[rSCAN] trigonal GaInCu2O4 (space group #164) (remark: doubtful): directional harmonic mean hole mass ⟨1/m_h*⟩⁻¹ = 3.123 mₑ
[PET-MAD-S 1.6 (machine-learned potential)] monoclinic ordered Sc0.8In0.2N (space group #12) (remark: without LO-TO splitting): highest optical phonon frequency at Γ = 599 1/cm
[r2SCAN+rVV10] monoclinic AlLuLa2O6 (space group #12): effective mass of electrons = 1.04 mₑ
[DFT-PBE] rhombohedral Pb2Ir3Se2 (space group #166): enthalpy of formation = 0.05 eV/atom
[AM05] tetragonal ordered Cd0.5Zn0.5Se (space group #115), +1% (001) biaxial strain: directional harmonic mean hole mass ⟨1/m_h*⟩⁻¹ = 0.182 mₑ
[DFT-r2SCAN] AlGa3O6 (space group R3): enthalpy of formation = -2.37 eV/atom
[PBE+D3] rock salt MgTe: volume = 26.7 Å³ per atom [measured: MgTe (P63mc): volume 33.00 Å³/atom (diffraction)]
[DFT-PBEsol] cubic NbZrCaKO6 (space group #216): lattice parameter along the a axis = 8.091 Å, D_calc = 4.506 g cm⁻³, average nearest-neighbor distance = 2.161 Å
[DFT-PBE] rhombohedral GaInS3 (space group #161), +0.8% (0001) biaxial strain: volume = 21.0 Å³ per atom
[DFT-PBEsol] hexagonal ordered Co2Si0.5Ge0.5 (space group #187): lattice parameter along the a axis = 3.898 Å, unit-cell edge length c = 4.883 Å, D_calc = 8.695 g cm⁻³, average nearest-neighbor distance = 2.300 Å
[PBE+D3(BJ)] InGa3S4 (space group P3m1): softest optical mode frequency at q = 0 (negative if unstable) = 23.51 1/cm
[optB88-vdW] orthorhombic CuNa2O2 (space group #71): density of electronic states g(E) within roughly 0.2 eV on either side of the Fermi level = 0.173 states/eV per atom, spin polarisation of the electronic states near the Fermi level = -4.16 %, maximum site-projected spin moment = 0.487 μ_B
[DFT-PBEsol] hexagonal Bi3Sr5 (space group #193), +1.5% uniaxial strain parallel to [1-100]: lattice parameter along the a axis = 9.743 Å, unit-cell edge length c = 7.378 Å, D_calc = 5.885 g cm⁻³, average nearest-neighbor distance = 3.361 Å, minimum first-shell distance around Bi = 3.309 Å, largest Bi–ligand distance in the first coordination shell = 4.264 Å [measured: unstrained Bi3Sr5 (Mn5Si3 type, P63/mcm): a = 9.63, c = 7.63 Å (X-ray diffraction), density 5.77 g/cm³ (X-ray diffraction)]
[PBE0@PBE] GaS, freestanding sheet, biaxial strain ε_∥ = +4.5%: calculated bandgap = 2.91 eV
[DFT-PBEsol] Fe2Re (space group P63/mmc): density of electronic states g(E) within roughly 0.4 eV on either side of the Fermi level = 1.095 states/eV per atom, spin polarisation of the electronic states near the Fermi level = 13.15 %, maximum site-projected spin moment = 1.348 μ_B
[SevenNet-l3i5 (machine-learned potential)] orthorhombic Al8IrCoRh2Ru4 (space group #65): enthalpy of formation = -0.85 eV/atom
[DFT-r2SCAN] PtCuNi (space group F-43m): calculated bandgap = 0.00 eV
[DFT (LDA)] TaSi (space group P63/mmc), at 3 GPa: lattice parameter along the a axis = 4.303 Å, unit-cell edge length c = 4.898 Å, D_calc = 8.838 g cm⁻³, average nearest-neighbor distance = 2.449 Å, minimum first-shell distance around Si = 2.449 Å, largest Si–ligand distance in the first coordination shell = 2.484 Å
[PBE+D3(BJ)] trigonal Zr2HfS5Se (space group #156): enthalpy of formation = -1.62 eV/atom
[GW (G₀W₀@PBE)] tetragonal BeLiAs (space group #129), +2.25% (110) biaxial strain: calculated minimum direct band gap = 2.060 eV
[RPBE+D3] trigonal ordered In0.5Ga0.5Sb (space group #156), +3% uniaxial strain parallel to [1-100]: volume = 33.1 Å³ per atom
[MACE-MPA-0+D3(BJ) (machine-learned potential)] trigonal Al5InAs6 (space group #157): volume = 23.7 Å³ per atom
[DFT-r2SCAN] bcc Ba: volume = 65.6 Å³ per atom [measured: volume 63.44 Å³/atom (300 K, diffraction)]
[DFT-PBE] monoclinic ZnCd2Te3 (space group #8), -1% uniaxial strain parallel to [001]: directional harmonic mean hole mass ⟨1/m_h*⟩⁻¹ = 0.156 mₑ, strain energy = 0.532 meV per atom, axial stress under uniaxial loading (tensile positive) = -0.434 GPa
[DFT-r2SCAN] orthorhombic Sn8PtPd (space group #21), +3% uniaxial strain parallel to [100]: volume = 24.4 Å³ per atom
[DFT (LDA)] trigonal AgKBr2 (space group #164), with the lattice vectors of KAgCl2: directional harmonic mean hole mass ⟨1/m_h*⟩⁻¹ = 0.749 mₑ
[PET-OMat-S (machine-learned potential)] trigonal Fe3Co7 (space group #156): arithmetic mean of the Voigt and Reuss shear moduli = 72.30 GPa, VRH Young's modulus = 174.4 GPa, C11 = 233.4 GPa, C12 = 95.31 GPa, C13 = 20.44 GPa, C33 = 177.9 GPa
[DFT-PBE] tetragonal SnPbCs2Cl6 (space group #123): C13 = 8.15 GPa, C33 = 49.19 GPa, C44 = 5.76 GPa
[GFN1-xTB (tight binding)] SiSn (space group Pm-3m): energy relative to the Pm phase = -20.54 meV per atom
[vdW-DF-cx] hexagonal NbTaCN (space group #174) (remark: doubtful: it includes the strain energy of another functional's geometry): enthalpy of formation = -0.81 eV/atom
[SevenNet-0 (machine-learned potential)] Ag2Au2OSe (space group Amm2) (remark: without LO-TO splitting): highest optical phonon frequency at Γ = 487 1/cm
[DFT-r2SCAN] cubic SnFe3 (space group #221): calculated bandgap = 0.00 eV